First-principles data

DD-r2SCANH with spin-orbit coupling run on Tl3O2H2Cl (C2/m) finished: calculated band gap = 2.18 eV
HSE06+D3 run on SnSe2 (P42/nmc) finished: calculated band gap = 1.15 eV [experiment: SnSe2 (CdI2 type, P-3m1): band gap 0.97 eV (single crystal, 300 K, indirect, forbidden transitions, optical absorption edge)]
DD-r2SCANH with spin-orbit coupling run on ZrAg2Br6 (P-31m) finished: calculated band gap = 3.30 eV
r2SCAN run on Zr2MoO4(PO4)2 (zirconium molybdenum phosphate) (Pbcn) finished: calculated band gap = 3.64 eV
HSE06+D3 run on Cd2PI (Pmc21) finished: calculated band gap = 2.26 eV
HSE06 run on KNaB2O4 (R32) finished: calculated band gap = 5.84 eV
HSE06 run on Ca5Sb3H (I4/mcm) finished: calculated band gap = 0.89 eV
r2SCAN run on RuB2 (Pmmn) finished: calculated band gap = 0.00 eV [experiment: band gap 0 eV (a metal, no gap)]